At the GGA-PBEsol level, Mg2PbSeS2 [C2/m] shows a volume of 21.0 Å³/atom.
At the rigid-ion Morse (force field) level, SrCaTi2O6 [Imm2] shows a volume of 11.7 Å³/atom.
According to SevenNet-l3i5 (machine-learned potential), NiMnBaSb2 [F222] has a volume of 24.7 Å³/atom.
At the ωB97X level, Mn2CaO8 [P-3m1] shows a calculated band gap of 7.74 eV.
According to r²SCAN, ZnFr4As2 [R-3m] has a volume of 48.2 Å³/atom.
According to GGA-PBEsol, Zn2BeHgS2Se2 [P2] has a mean electron mass of 0.13 m_e.
According to PET-MAD-S 1.6 (machine-learned potential), In3AlBi4 [Pm] has a lowest optical phonon at the zone centre (negative if imaginary) of 24.90 cm⁻¹.
At the r²SCAN level, CaLa2InS [P4/mmm] shows a lattice constant a of 5.544 Å, a lattice constant c of 5.277 Å, a density of 4.758 g/cm³, a mean distance to the nearest neighbour of 2.930 Å and a mean distance from S to its 6 nearest neighbours of 2.728 Å.
At the r²SCAN level, RbO2Cl [Cmcm] (+1% biaxial strain in the (001) plane) shows a lattice constant a of 6.413 Å, a lattice constant b of 6.526 Å, a lattice constant c of 7.755 Å, a density of 3.129 g/cm³, a mean distance to the nearest neighbour of 1.921 Å and a shortest distance from O to its first shell of neighbours of 1.574 Å.
According to GGA-PBEsol, BaKSeBr [P4/mmm] has a bulk modulus of 28 GPa.
According to GFN1-xTB (tight binding), 3R-WS2 [R3m] (+4.5% shear strain between [1-100] and [11-20]) has an energy relative to the unstrained cell of 8.997 meV/atom and a shear stress of 3.780 GPa.
According to GGA-PBEsol, fluorite-type CoSi2 [Fm-3m] (-1% biaxial strain in the (001) plane) has a resistivity from phonons at 300 K (in the basal plane) of 9.120 μΩ cm, a resistivity from phonons at 300 K (along c) of 8.679 μΩ cm, an electron-phonon coupling constant λ of 0.379 and an electrons' mean free path at 300 K of 10.93 nm. Experiment gives unstrained CoSi2 (Fm-3m) a resistivity of 15 μΩ cm (single crystal, 298 K, high residual resistivity from defects). Experiment gives unstrained CoSi2 (fluorite, Fm-3m) a resistivity of 15 μΩ cm (298 K, approximate).
According to HSE, CaK2H3F [Immm] (remark: without LO-TO splitting) has a top optical phonon of 1250 cm-1.
At the PET-OMat-S (machine-learned potential) level, HfPtCuIn [F-43m] shows an energy of formation of -0.56 eV/atom.
At the optB86b-vdW level, Pt2ZnSi2 [C2/m] shows a density of states within about 0.4 eV of the Fermi level of 0.271 states/eV per atom.
According to GGA-PBEsol, HgMgNaSb [F-43m] (remark: doubtful: the gap is so narrow that the bands may be inverted) has a hole mass (harmonic mean over directions) of 0.116 m_e.
According to DFT-LDA, AgPd2V [P4/mmm] has a volume of 14.2 Å³/atom.
According to PET-OMAD-S (machine-learned potential), Y3LaSe4 [Pm-3m] has a shear modulus (Hill average) of 25.18 GPa, a Young's modulus (Hill average) of 68.55 GPa, a highest zone-centre vibration of the computed cell of 224.2 cm⁻¹, an energy of mixing from LaSe and YSe in the Fm-3m structure of 27.69 meV/atom and a Poisson's ratio (Hill average) of 0.361.
At the rVV10 level, Ni4Cr [I4/m] (remark: doubtful: it includes the strain energy of another functional's geometry) shows an energy of formation of 0.01 eV/atom.
According to N12-SX, Pt2SnHfSe8 [P2/m] (uniaxial strain ∥ [100]: -1.2%) has a calculated smallest direct gap of 1.513 eV.
According to r2SCAN+D3(BJ)-ATM, AlGa3P2As2 [Fmm2] (under +1.8% shear between [010] and [001]) has a mean electronic relative permittivity of 9.597 and a long-wavelength refractive index (mean over directions) of 3.098.
According to HSE, KMg4SbBi2 [P4/mmm] (uniaxial strain ∥ [001]: +2.4%) has a volume of 32.1 Å³/atom.
According to r²SCAN, MgZr3N [Pmmm] (at 8 GPa) has a density of states within about 0.2 eV of the Fermi level of 0.530 states/eV per atom.
At the MACE-MPA-0 (machine-learned potential) level, PtCuIrNb [Pmmm] shows a bulk modulus of 255 GPa.
According to GGA-PBEsol, cadmium selenide [Pmmn] has a volume of 30.8 Å³/atom. When CdSe (P63mc) is measured, the volume is 28.05 Å³/atom (diffraction).
At the PET-MAD-S 1.6+D3(BJ) (machine-learned potential) level, Bi2STeCl2 [P3m1] shows a lowest optical phonon at the zone centre (negative if imaginary) of 21.19 cm⁻¹.
According to PET-MAD-S 1.6 (machine-learned potential), Sc6AsP2Se3 [C2/m] has an energy of formation of -1.76 eV/atom.
According to GGA-PBEsol, OsAlCl6 [R-3m] (remark: not the ground state) has a highest zone-centre vibration of the computed cell of 396.0 cm⁻¹ and a largest spin moment on one atom of 0.633 μB.
At the PBEsol+D3(BJ) level, MgSrSi [F-43m] shows a calculated band gap of 1.08 eV.
At the rVV10 level, Zr2SSe2Te [Cm] (-1.5% strain along the [010] axis, no transverse cell relaxation) shows a lowest optical phonon at the zone centre (negative if imaginary) of 61.94 cm⁻¹.
At the MACE-MPA-0 (machine-learned potential) level, In3AsN2 [Cmc2_1] shows a highest zone-centre vibration of the computed cell of 491.1 cm⁻¹ and an energy of mixing from InN and InAs in the P63mc structure of 74.43 meV/atom.
At the HSE level, Fr4BiAsP4 [Fmm2] shows a calculated band gap of 0.92 eV.